## LaZnO2 (P-3m1)
r²SCAN results
volume: 19.6 Å³/atom

## AlSiO2N (Cc)
r²SCAN results
density: 3.95 g/cm³
cohesive energy: 6.02 eV/atom

## ZnMn2SiS5 (P21/c)
r2SCAN+rVV10 results
magnetic moment: 0.00 μB/atom

## In2GeTe4 (P3)
r2SCAN+rVV10 results
volume: 33.0 Å³/atom

## Tc3Mn4Os(20-1) surface (Pm)
r²SCAN results
surface energy: 2.35 J/m2

## Zn2InCrS5 (Cm)
r2SCAN+rVV10 results
formation energy: -0.91 eV/atom

## Zr3Nb2Sn2Si (Cmcm)
r²SCAN results
density: 7.45 g/cm³
energy above competing phases: 26 meV/atom
cohesive energy: 5.76 eV/atom
states at Fermi level: 0.59 per eV per atom

## ThMn4C4(110) surface (I4/m)
r²SCAN results
surface energy: 1.92 J/m2

## InPa2S6(10-10) surface (P-3)
r2SCAN+rVV10 results
ionization potential: 5.43 eV

## Si2CO6 (Imma)
r²SCAN results
magnetic moment: 0.00 μB/atom

## K5Ag8ScF32 (P422)
r²SCAN results
bulk modulus: 27 GPa

## Y6CrTe2 (P-62m)
r²SCAN results
shear modulus: 32 GPa
Young's modulus: 81 GPa

## Ca5Hf3Ge6SiTeO28 (Pm)
r²SCAN results
volume: 10.7 Å³/atom

## Fe4ZnSi3 (Im-3m)
PBEsol results
magnetic moment: 0.10 μB/atom

## HgGa2SnAs4 (I-4)
r2SCAN+rVV10 results
magnetic moment: 0.00 μB/atom

## Cr2SiO4 (Fddd)
HSE06 results
volume: 11.1 Å³/atom
observed: volume 10.89 Å³/atom (diffraction)

## Y2CoTi2N5 (P-1)
r²SCAN results
largest atomic moment: 2.01 μB
magnetisation: 0.00 T
size of the spin polarisation at Fermi level: 0.00 %
lead of parallel spins over the best other order: -11 meV per magnetic atom

## Mg2(SO4)S (I-42d)
r2SCAN+rVV10 results
formation energy: -1.94 eV/atom

## wurtzite LiBr
r²SCAN results
shear modulus: 7 GPa
Young's modulus: 19 GPa
observed: LiBr (NaCl structure, Fm-3m): Young's modulus 37.67 GPa (polycrystal, 298 K, Voigt-Reuss-Hill average of single-crystal constants, from single-crystal elastic constants); LiBr (rock salt, Fm-3m): shear modulus 15.06 GPa (295 K, Hill average of single-crystal elastic constants, ultrasonic pulse)

## orthorhombic Co2Si
r²SCAN results
magnetisation: 0.57 T
size of the spin polarisation at Fermi level: 29 %
lead of parallel spins over the best other order: 16 meV per magnetic atom

## Ca4NiO5 (P4/nmm)
r2SCAN+U results
volume: 12.9 Å³/atom

## Mg9N2Te6 (I41/amd)
the learned potential PET-MAD, at its own relaxed structure and not DFT's results
volume in a learned potential, at its own relaxed structure: 26.69 Å³ per atom
formation energy in a learned potential, at its own relaxed structures: -0.892 eV per atom
energy above rivals in a learned potential, at its own relaxed structures: 145 meV per atom

## δ-HfN(100) surface
r²SCAN results
work function: 2.11 eV
observed: HfN (Fm-3m): work function 3.7 eV

## Nb2V4O9 (P-3c1)
r²SCAN results
net moment per magnetic atom with spins free to turn: 0.00 μB